Compound	Space group	Functional	Result	observed
1T-LiTiS2	P-3m1	HSE06	calculated direct band gap 1.50 eV	-
Na3VO4	P-43m	HSE06	calculated direct band gap 5.77 eV	-
CaCN2	R-3m	HSE06	calculated direct band gap 5.68 eV	-
Ac2GeF2	P-3m1	r2SCAN	calculated direct band gap 0.72 eV	-
Rb2PtSe2	Immm	HSE06	calculated direct band gap 2.68 eV	-
KI	Pm-3m	HSE06	calculated direct band gap 4.82 eV	KI (Fm-3m): band gap = 6.3 eV
TeO2	P21/c	HSE06	calculated direct band gap 3.49 eV	TeO2 (alpha-TeO2 (paratellurite), P41212): smallest direct gap = 3.79 eV (powder, diffuse reflectance spectroscopy)
claudetite II (As2O3)	P21/c	HSE06	calculated direct band gap 5.38 eV	band gap = 4.0 eV (monoclinic)
Ba3In2WO9	P-3m1	HSE06	calculated direct band gap 3.89 eV	-
RbSb4F13	I-4	HSE06	calculated direct band gap 6.15 eV	-
Ba4Ti3O10	Fmm2	HSE06	calculated direct band gap 4.08 eV	-
Na2Ba(O2)2	C2/m	HSE06	calculated direct band gap 4.72 eV	-
YAlSb2O8	P2/c	HSE06	calculated direct band gap 4.02 eV; density 6.05 g/cm3	-
Cs2AgBiI6	I4/m	HSE06	calculated direct band gap 2.62 eV	-
CuHgSi3As5	P1	HSE06	calculated direct band gap 1.09 eV	-
CsKCd3O4	Cm	HSE06	calculated direct band gap 1.92 eV	-